Simulation summary

BaCu2Al3 in Cmcm, orthorhombic / r²SCAN / compression modulus 75 GPa
LaCoPdSb2 in P4/nmm, tetragonal / r²SCAN / compression modulus 109 GPa
Y2IrAg in Fm-3m / r²SCAN / compression modulus 105 GPa
Ta2ZnC in P6_3/mmc, hexagonal / r²SCAN / compression modulus 197 GPa
Na2FeU2(C2O4)6·4H2O in P-1, triclinic / r²SCAN+U / compression modulus 42 GPa
TiTa6C3S6 in C2/m, monoclinic / r²SCAN / compression modulus 122 GPa
Sr2NiP2 in C2/m, monoclinic / r²SCAN / compression modulus 65 GPa
MgFePd4Ga2 in P4/mmm / r²SCAN / compression modulus 149 GPa
quadruple perovskite NaMn7O12 in Im-3, cubic / r²SCAN+U / compression modulus 201 GPa
Sr3Pd2Sn4 in C2/m, monoclinic / r²SCAN / compression modulus 52 GPa
Ca3LaGe2 in Pmc2_1, orthorhombic / r²SCAN / compression modulus 42 GPa
La2PtCuGe4 in Amm2, orthorhombic / r²SCAN / compression modulus 97 GPa
SrAl2Te4 in P4/nbm, tetragonal / r²SCAN+rVV10 / compression modulus 29 GPa
Hf4MnFe3 in P4/mmm / r²SCAN / compression modulus 124 GPa
Li6FeN4 in P4_2/nmc, tetragonal / r²SCAN / compression modulus 91 GPa
indium(III) selenide (In2Se3) in R-3c, rhombohedral / r²SCAN+rVV10 / compression modulus 69 GPa; vs experimental value: In2Se3 (beta' (monoclinic, layered), C2/m): bulk modulus = 41.7 GPa (powder, synchrotron XRD in diamond anvil cell)